Simulation summary

DFT (r2SCAN) gives scandium vanadium oxide (ScVO$_{4}$) [C2/c, #15] a cell parameter a of 6.874 Å, a b lattice parameter of 10.63 Å and a lattice parameter c of 4.862 Å.
r2SCAN+D3(BJ) predicts that substitutional As on the Se site (site 5 of 8) in ordered Ga$_{0.75}$Al$_{0.25}$Se [P3m1, #156] (site fraction 1/24) has a cell parameter a of 3.766 Å, a lattice parameter c of 31.84 Å, a doped-site bond distance d$_{avg}$, averaged over the 3 nearest neighbours of 2.389 Å and a relative variation of the volume per atom of -0.671 %.
DFT (r2SCAN) gives ordered In$_{0.25}$Al$_{0.75}$N [Pm, #6] a cell parameter a of 7.565 Å, a b lattice parameter of 3.195 Å and a lattice parameter c of 7.654 Å.
DFT (r2SCAN) predicts that Ba3AlN3 [P63/m] has a cell parameter a of 8.135 Å and a lattice parameter c of 5.647 Å.
DFT (r2SCAN) gives Sn substituting for In (site 1 of 2) in Au2In2BiSb [P-4m2] (25% Sn) a cell parameter a of 4.822 Å, a lattice parameter c of 6.703 Å, a doped-site bond distance d$_{avg}$, averaged over the 4 nearest neighbours of 2.854 Å and a relative variation of the volume per atom of 0.780 %.
DFT (r2SCAN) gives Rh substituting for Ta in rock-salt TaC [Fm-3m] (1 in 16) a cell parameter a of 4.459 Å, a doped-site bond distance d$_{avg}$, averaged over the 6 nearest neighbours of 2.236 Å and a relative variation of the volume per atom of -0.210 %.
r2SCAN+D3(BJ) gives rhombohedral WS$_{2}$ a cell parameter a of 3.171 Å, a lattice parameter c of 18.56 Å, a calculated density of 7.645 g/cm3, an average distance from each atom to its closest neighbor of 2.405 Å and a mean spacing of neighbouring layers of 6.185 Å. Experiment gives WS2 (R3m) a = 3.16, c = 18.45 Å (3R) and a density of 7.73 g/cm³ (3R).
hybrid DFT (HSE06) predicts that CaTl2O4 [Cmcm] has a cell parameter a of 3.326 Å, a b lattice parameter of 11.03 Å and a lattice parameter c of 10.48 Å. When it is measured, a = 3.325, b = 11.022, c = 10.479 Å (diffraction, on the paper's own axes).
r2SCAN+D3(BJ) predicts that TaMo2ReSe8 [Pmm2, #25] has a cell parameter a of 3.363 Å, a b lattice parameter of 12.66 Å, a lattice parameter c of 5.784 Å, a calculated density of 8.029 g/cm3, an average distance from each atom to its closest neighbor of 2.525 Å and an avg. distance from Mo to its 6 NNs of 2.537 Å.
DFT (r2SCAN) predicts that substitutional In on the vanadium site in D022 Pt$_{3}$V (site fraction 1/9) has a cell parameter a of 3.880 Å, a lattice parameter c of 7.916 Å, a doped-site bond distance d$_{avg}$, averaged over the 12 nearest neighbours of 2.826 Å and a relative variation of the volume per atom of 1.087 %.
DFT (PBEsol) gives substitutional Na on the Sr site in SrPtCu$_{4}$ intermetallic [P-6m2, #187] (site fraction 1/6) a cell parameter a of 5.161 Å, a lattice parameter c of 4.078 Å, a doped-site bond distance d$_{avg}$, averaged over the 18 nearest neighbours of 3.153 Å and a relative variation of the volume per atom of -1.244 %.
DFT (r2SCAN) predicts that substitutional Sn on the Ni site in FePt$_{2}$Ni intermetallic [P4/mmm, #123] (site fraction 1/8) has a cell parameter a of 3.891 Å, a lattice parameter c of 3.658 Å, a doped-site bond distance d$_{avg}$, averaged over the 12 nearest neighbours of 2.778 Å and a relative variation of the volume per atom of 2.265 %.